First-principles data

crystal, space group, case, method, remark, result, lab value
beta-MoSi2, -, "Pt incorporated on the Si sublattice (PtSi), 1/18 substitution", r2SCAN meta-GGA, -, substitution energy 0.9 eV, -
MgGa5AlN2P5, "P1, No. 1", pair arrangement: intermediate, GGA-PBEsol, doubtful, computed widest gap near the Fermi level 0.526 eV, -
Ca2Pt4ZnSn3, "C222, No. 21", "In incorporated on the Sn sublattice (InSn) (4-fold site), 1/9 substitution", r2SCAN meta-GGA, doubtful: it relaxed to a cell whose proportions differ from the given one's by over 8%, substitution energy 0.1 eV, -
KSn2Se4, "P1, No. 1", -, HSE06 hybrid DFT, -, computed widest gap near the Fermi level 2.027 eV; computed gap between filled and empty levels 2.027 eV, -
In3Se(10-10) surface, "R-3m, No. 166", 5.7 Å thick film, DFT-LDA, -, work function 4.2 eV, -
zinc-blende BP, F-43m, -, GW (G₀W₀@PBE), -, computed band gap 1.9 eV, band gap 2.0 eV (300 K)
Sr2PtNi3Sb4, "P-4m2, No. 115", "neutral Pt on the Sb site (PtSb) (site 2 of 3), supercell size: 30 atoms, reference: pure elements", r2SCAN+SOC, doubtful: it includes the strain energy of another functional's geometry, defect formation energy 0.4 eV, -
In4TeSe2S, "Pm, No. 6", -, DD-r2SCANH+SOC, -, computed widest gap near the Fermi level 1.251 eV; computed gap between filled and empty levels 1.251 eV, -
K2Sb2STeSe2, "P1, No. 1", -, GGA-PBEsol, doubtful, hole mass (harmonic mean over directions) 0.426 m_e, -
CaMg2P2O8, "P-3, No. 147", -, GGA-PBEsol, without LO-TO splitting, top optical phonon 1173 cm-1, -
Sr2Zn4GeSi3, "P-4m2, No. 115", "In incorporated on the Si sublattice (InSi) (4-fold site), 1/12 substitution", HSEsol, doubtful, density of states within about 0.4 eV of the Fermi level 0.146 states/eV per atom, -
Y2ZrSb3(110) surface, "I4/mmm, No. 139", 12.0 Å thick film, GGA-PBEsol, -, work function 3.9 eV, -
TiIrO4, -, "thin (110)-oriented layer, ~9 Å thick ({100} of the parent tetragonal lattice), outermost O replaced by Se", HSE12s, -, work function 5.6 eV, -
GeBiTe3, "P-31m, No. 162", "P incorporated on the Te sublattice (PTe), 1/18 substitution", vdW-DF-cx, doubtful: it includes the strain energy of another functional's geometry, substitution energy 1.1 eV, -
ZrTi4NbN6, "P3m1, No. 156", "neutral interstitial O (O(i)), 48-atom supercell", r2SCAN+D3(BJ)-ATM, -, density of states within about 0.4 eV of the Fermi level 0.365 states/eV per atom, -
NbMo5(010) surface, "C2/m, No. 12", 4.5 Å thick film, HSE03, -, work function 4.4 eV, -
ScTiNi4Ga2, "P-6m2, No. 187", -, SCAN+rVV10, -, density of states within about 0.4 eV of the Fermi level 0.640 states/eV per atom, -
PdGeSe, "Pca21, No. 29", -, DFT-LDA, -, computed band gap 0.0 eV, -
La2AuCu2, "P4/mbm, No. 127", "Co incorporated on the Cu sublattice (CoCu), 1/12 substitution", GGA-PBEsol, -, substitution energy 0.0 eV, -
SrCu, "P63/mmc, No. 194", -, r2SCAN+rVV10, doubtful, density of states within about 0.4 eV of the Fermi level 0.535 states/eV per atom, -
scheelite-type SrMoO4, "I41/a, No. 88", "Sc incorporated on the Mo sublattice (ScMo), 1/4 substitution", HSE06 hybrid DFT, -, computed widest gap near the Fermi level 2.342 eV; computed gap between filled and empty levels 0.957 eV; net spin moment of the cell 3 μB; largest spin moment on one atom 0.649 μB, -
TiPtSi, "P63mc, No. 186", "neutral Ti on the Si site (TiSi), 36-atom supercell", r2SCAN meta-GGA, -, density of states within about 0.4 eV of the Fermi level 0.479 states/eV per atom, -
LuCuZnAs2, "P3m1, No. 156", "neutral interstitial Cu (Cu(i)), supercell size: 30 atoms, reference: pure elements", SevenNet-0 (machine-learned potential), -, defect formation energy 0.7 eV, -
Ta3Al2C(001) surface, "P4132, No. 213", 7.0 Å thick film, DFT-LDA, -, computed band gap 0.0 eV, -
Sr4Au2N(100) surface, "I4/mmm, No. 139", 12.6 Å thick film, HSE06 hybrid DFT, -, computed band gap 0.0 eV, -
Hf4CrN3, "P63/mmc, No. 194", "Ti incorporated on the Hf sublattice (TiHf) (3-fold site), with 4.17% titanium", r2SCAN meta-GGA, -, density of states within about 0.4 eV of the Fermi level 0.379 states/eV per atom; spin polarisation near the Fermi level 14.28 %; net spin moment of the cell 8.396 μB; largest spin moment on one atom 3.055 μB, -
NiSiSe, Pca21, -, r2SCAN+rVV10, -, volume 15 Å³/atom, -
SnBr2, "P-3m1, No. 164", "freestanding sheet, 4 ML", HSE06 hybrid DFT, -, electron affinity 4.1 eV, -
Ag3In, C2/m, -, HISS, -, density of states within about 0.4 eV of the Fermi level 0.252 states/eV per atom, -
La2NiAl4Ge2(100) surface, "I4/mmm, No. 139", 8.5 Å thick film, DFT-LDA, doubtful: it includes the strain energy of another functional's geometry, surface energy 1.3 J/m2, -
ZnInGaSe3Te, P1, "neutral Te-on-Se antisite (site 3 of 3), 35-atom cell, from the pure elements", HSE06 hybrid DFT, doubtful: it includes the strain energy of another functional's geometry, defect formation energy 0.5 eV, -
Ti4GaGe7, "C2, No. 5", "neutral Ga on the Ge site (GaGe) (site 5 of 5), 48-atom supercell", r2SCAN meta-GGA, -, mean outward shift of the defect site's first shell of neighbours -0.004 Å; largest shift of a host atom 0.079 Å, -